DFT results

[DFT (PBE)] A-type Lu2O3 (P-3m1): C44 = 85.71 GPa
[DFT (r2SCAN)] antiperovskite Mn3NPd (remark: not the ground state): total magnetic moment per atom = 2.3 μ_B/atom
[GFN1-xTB (tight binding)] wurtzite GaN (P63mc), +1.2% biaxial strain in the (0001) plane: E_strain = 2.482 meV/atom, mean in-plane stress σ_∥ (positive = tensile) = 2.484 GPa
[rev-vdW-DF2] gallium antimonide (GaSb) (No. 129), at the lattice parameters of AlSb (remark: doubtful): DOS near E_F (about ±0.2 eV) = 0.465 states/eV per atom, Fermi velocity averaged over the Fermi surface = 8.439 10⁵ m/s
[DFT-LDA] Cl4HfN4Ti3 (No. 35) (remark: doubtful: it includes the strain energy of another functional's geometry): ΔE_f = -1.9 eV per atom
[hybrid DFT (HSE06)] KOTeV (No. 25): theoretical band-gap energy = 0.0 eV
[DFT (PBEsol)] AlAsNSb (No. 160): ΔE_f = 0.3 eV per atom
[DFT (PBE)] ScMnPt (Amm2): lattice parameter a = 4.135 Å, unit-cell edge length b = 11.67 Å, unit-cell parameter c = 6.627 Å
[rev-vdW-DF2] MoReSe4 (No. 187): DOS near E_F (about ±0.2 eV) = 0.592 states/eV per atom, spin polarization near E_F = 9.71 %, maximum spin magnetic moment on a single atom = 0.285 Bohr magnetons
[rev-vdW-DF2] MgS2Sn (No. 99): crystal density = 3.518 g/cm^3, average distance from each atom to its closest neighbor = 2.552 Å, lattice parameter a = 4.908 Å, unit-cell parameter c = 4.060 Å, ⟨d⟩ from the S site to its 4 NNs = 2.634 Å
[DFT-LDA] Ge5SSeTe3 (No. 107): theoretical band-gap energy = 0.2 eV
[HSE06@PBE] orthorhombic tridymite (SiO2) (C2221): theoretical minimum direct band gap = 7.360 eV [measured: SiO2 (P42/mnm): optical gap = 8.75 eV (single crystal, 290 K, optical absorption threshold)]
[DFT (r2SCAN)] GaIn3S4, two-dimensional crystal: m_h* (harmonic average over directions) = 5.450 m₀
[MACE-MPA-0 (machine-learned potential)] Cu5Pt (No. 166): ΔE_f = 0.3 eV per atom
[MACE-MPA-0 (machine-learned potential)] CsI2Tl (No. 123): atomic volume = 45 Å³/atom
[DFT-LDA] 4H-germanium: atomic volume = 23 Å³/atom [measured: Ge (Fd-3m): volume = 22.64 Å³/atom (298 K, diffraction)]
[SevenNet-0 (machine-learned potential)] CNTi4V2 (No. 164): atomic volume = 13 Å³/atom
[DFT (PBEsol)] Ge4N8SiSn (No. 6), ε = -2.4% along [100], all other strain components zero: theoretical minimum direct band gap = 2.061 eV
[DFT-LDA] AlGaO3 (R3c): static dielectric constant = 12
[PET-OMat-S (machine-learned potential)] Sn2Ge2Se3Te (Pmmm): atomic volume = 27 Å³/atom
[DFT (PBEsol)] AgCuLi2S2 (No. 187), under an applied pressure of 4 GPa: atomic volume = 14 Å³/atom
[DFT-LDA] cesium monoantimonide (CsSb) (No. 194): DOS near E_F (about ±0.2 eV) = 4.110 states/eV per atom, Fermi velocity averaged over the Fermi surface = 1.002 10⁵ m/s, total energy with respect to the P212121 structure = 1104 meV/atom
[DFT (PBEsol)] Ga4In2S3Se3, two-dimensional crystal, uniaxial Δa/a_0 = +1.5%, with a the shortest lattice vector (remark: doubtful): minimum first-shell distance around Ga = 2.305 Å
[DFT (PBE)] fcc Ir (Fm-3m): DOS near E_F (about ±0.2 eV) = 0.964 states/eV per atom